DFT results

According to DFT (r2SCAN), AgF6Rh (#2) has a maximum local magnetic moment of 0.69 μB, a saturation magnetic polarisation J_s of 0.22 T and an E(lowest non-FM order) − E(FM) of 8 meV per magnetic atom. According to DFT (PBE), KLiSe (#129) has a volume of 25 Å3/atom. In the lab, it shows a volume of 24.62 Å³/atom (diffraction). According to r²SCAN+U, CsF5MnNa (#38) has a magnetic moment of 0.0 μ_B/atom. At the DFT (PBE) level, CoLa2O6Sc (#14) shows a volume of 12 Å3/atom. At the r²SCAN+rVV10 level, Cl2Cs2I4Zr (#139) shows a calculated E_g of 2.0 eV. At the DFT (r2SCAN) level, KSbTe2 (#166) shows a mass per unit volume of 4.82 g cm⁻³ and a crystal binding energy relative to isolated atoms of 2.60 eV per atom. According to DFT (r2SCAN), B2 AuZn has a volume of 16 Å3/atom. In the lab, it shows a volume of 16.23 Å³/atom (diffraction). According to r²SCAN+U, Fe3MgO10P2 (#14) has a mass per unit volume of 3.87 g cm⁻³ and an E_hull (compound itself excluded from the hull) of 13 meV per atom. According to r²SCAN+U, CeCs2I6Li (#225) (remark: the magnetic order is undecided) has a magnetic moment of 0.1 μ_B/atom. At the r²SCAN+U level, Cu2F10Mn3 (#1) shows a maximum local magnetic moment of 4.19 μB, a saturation magnetic polarisation J_s of 0.82 T and an E(lowest non-FM order) − E(FM) of -46 meV per magnetic atom. According to DFT (r2SCAN), CdN2Sr2 (#139) has a ΔH_f of -0.5 eV per atom. According to r²SCAN+rVV10, AlClLa (#164) has a magnetic moment of 0.0 μ_B/atom. At the PBE0 level, F6HgRb2Zn (#225) shows a ΔH_f of -2.4 eV per atom. According to DFT (r2SCAN), PbTh (#123) has a ΔH_f of -0.4 eV per atom. At the r²SCAN+rVV10 level, As2Ge5Zn (#3) shows a magnetic moment of 0.0 μ_B/atom. According to r²SCAN+U, CoFe3Mn2O8 (#166) has a ΔH_f of -1.7 eV per atom. According to DFT (r2SCAN), Br6NaP (#146) has a ΔH_f of -0.6 eV per atom. At the r²SCAN+rVV10 level, AcScSb (I4/mmm) shows a maximum local magnetic moment of 0.56 μB, a saturation magnetic polarisation J_s of 0.07 T, an absolute spin polarisation at the Fermi level of 23 % and an E(lowest non-FM order) − E(FM) of -8 meV per magnetic atom. According to DFT (r2SCAN), Li2O3Pb (#15) has a mass per unit volume of 6.86 g cm⁻³, an E_hull (compound itself excluded from the hull) of 8 meV per atom and a crystal binding energy relative to isolated atoms of 3.97 eV per atom. According to r²SCAN+rVV10, YPt2Ge (P63/mmc) has a calculated E_g of 0.0 eV. At the DFT (PBE) level, Sb2SnZn (#122) shows a volume of 33 Å3/atom. At the DFT (PBE) level, hexagonal Gd2O2S (#164) shows a magnetic moment of 0.0 μ_B/atom. At the r²SCAN+rVV10 level, KS5SiTa (#2) shows a volume of 28 Å3/atom. At the r²SCAN+rVV10 level, NbTe2 (#166) shows a magnetic moment of 0.0 μ_B/atom.